Computed values

Compound & Space group & Case & Method & Remark & Result & experimental value \\
\hline
GeS2 & Fdd2 & - & r2SCAN & - & low-frequency dielectric constant 6.2 & - \\
TaNbCo2Si2 & P-4m2, No. 115 & +1.5% (001) biaxial strain & PBEsol & doubtful & low-frequency dielectric constant 31.9 & - \\
Mn3FeAl4 & P4/mmm, No. 123 & - & HSE06 & doubtful: it relaxed to a cell whose proportions differ from the given one's by over 8% & lowest zone-center optical phonon frequency (negative if imaginary) 88.28 cm-1 & - \\
Ni2RhAl & P4/mmm, No. 123 & in the unit cell of Pt2RhAl & r2SCAN+rVV10 & - & magnetic moment per atom 0.39 μ_B/atom & - \\
SrAlLaIn & P4mm, No. 99 & - & PET-MAD-S 1.6 (machine-learned potential) & - & VRH shear modulus G 21.41 GPa; VRH Young's modulus 54.20 GPa; C11 50.30 GPa; C12 30.45 GPa; C13 32.21 GPa; C33 57.54 GPa & - \\
SrAg5 & F-43m, No. 216 & at 1.5 GPa & OFR2 & - & mean atomic volume 19.8 Å3/atom & SrAg5 (P6/mmm) at ambient pressure: volume 21.47 Å³/atom (diffraction) \\
Au2In2BiSb & P-4m2, No. 115 & +2% (001) biaxial strain & PET-OMat-S (machine-learned potential) & - & mean atomic volume 26.9 Å3/atom & - \\
Nb2W3Al & R-3m & - & vdW-DF3-opt2 & - & average DOS within approximately ±0.2 eV of the Fermi level 0.520 states/eV per atom & - \\
Mg2CoCu3 & R-3m, No. 166 & - & PBEsol & - & formation energy from the elements -0.02 eV per atom & - \\
LaLu3S4F4 & Imm2, No. 44 & - & DD-RSH-CAM+SOC & - & calculated VBM–CBM gap 3.78 eV & - \\
Be2SnGeP2As2 & C2, No. 5 & - & SG4 & - & formation energy from the elements -0.17 eV per atom & - \\
CaRuO4 & I41/a, No. 88 & +1% (001) biaxial strain & mTASK & - & calculated smallest direct gap 1.101 eV & - \\
zirconium(IV) telluride (ZrTe2) & P21/m, No. 11 & - & PBEsol & - & mean atomic volume 27.9 Å3/atom & - \\
MgCu & P4/mmm, No. 123 & in the unit cell of MgNi & PBEsol & - & average DOS within approximately ±0.2 eV of the Fermi level 0.277 states/eV per atom; average Fermi velocity 11.68 10⁵ m/s & - \\
La3MnN & P4/mmm, No. 123 & - & HSE06 & - & calculated VBM–CBM gap 0.00 eV & - \\
Sc2AlIn & Fm-3m, No. 225 & - & SevenNet-0 (machine-learned potential) & - & C11 58.74 GPa; C12 65.71 GPa; C44 19.44 GPa & - \\
L12 MnNi3 & - & - & r2SCAN+rVV10 & - & average DOS within approximately ±0.2 eV of the Fermi level 0.483 states/eV per atom; average Fermi velocity 4.675 10⁵ m/s; spin polarization P close to the Fermi level -25.45 %; maximum spin magnetic moment on a single atom 3.598 Bohr magnetons & ordered moment 3.2 μB (for Mn, ordered alloy) \\
FeCoAl2 & Fm-3m, No. 225 & - & MS2 & - & average DOS within approximately ±0.2 eV of the Fermi level 0.419 states/eV per atom; average Fermi velocity 4.880 10⁵ m/s & - \\
MoPt2Au2 & P-3m1 & +2% uniaxial strain along [1-100] & vdW-DF3-opt1 & - & average DOS within approximately ±0.2 eV of the Fermi level 0.854 states/eV per atom; strain energy 2.064 meV/atom; σ (uniaxial, tension positive) 2.189 GPa & - \\
BeCdSe2 & Cm, No. 8 & at 1 GPa & r2SCAN & without LO-TO splitting & maximum zone-center phonon frequency (no LO-TO splitting) 505 cm-1 & - \\
Rb3AgF4 & Immm, No. 71 & - & r2SCAN & - & calculated VBM–CBM gap 2.61 eV & - \\
RuGa2 & Fddd, No. 70 & +0.75% (001) biaxial strain & HSE06 & - & calculated smallest direct gap 1.558 eV & - \\
tungsten tetrachloride oxide (WOCl4) & I4, No. 79 & - & vdW-DF2 & - & mean atomic volume 24.8 Å3/atom & volume 23.94 Å³/atom (diffraction) \\
CaSc2ZrO6 & R3, No. 146 & - & r2SCAN+D3(BJ) & - & mean atomic volume 12.4 Å3/atom & - \\
MgHgO2 & C2/c, No. 15 & - & OFR2 & - & calculated VBM–CBM gap 1.88 eV & - \\
Zn2SSe & P-4m2, No. 115 & - & PBEsol & without LO-TO splitting & maximum zone-center phonon frequency (no LO-TO splitting) 315 cm-1 & - \\
La2CdO2 & I4/mmm, No. 139 & - & vdW-DF-cx & - & average DOS within approximately ±0.2 eV of the Fermi level 0.580 states/eV per atom; VRH shear modulus G 28.96 GPa; VRH Young's modulus 75.23 GPa; C11 112.7 GPa; C12 46.10 GPa; C13 43.49 GPa & - \\
WAg8 & I4/mmm, No. 139 & - & r2SCAN & - & average DOS within approximately ±0.2 eV of the Fermi level 0.448 states/eV per atom & - \\
La2PtAg & P4/mmm, No. 123 & - & TM & - & average DOS within approximately ±0.2 eV of the Fermi level 0.990 states/eV per atom; average Fermi velocity 4.242 10⁵ m/s & - \\
Sr5Se2S2Te & Cm, No. 8 & - & r2SCAN & - & mean atomic volume 30.9 Å3/atom & - \\
GaAl2N3 & P4/nmm & +2.4% biaxial strain in the (110) plane, other dimensions held & r2SCAN & - & average nearest-neighbor distance 2.038 Å; shortest Al nearest-neighbour distance 2.028 Å; distance from aluminum to the furthest atom in its first coordination sphere 2.119 Å & - \\
Cs3KRb2Au3Cl3 & Cm, No. 8 & - & PBEsol & - & speed of sound (shear waves, polycrystal) 1.140 km/s; Debye temperature from elastic wave velocities 111.4 K & - \\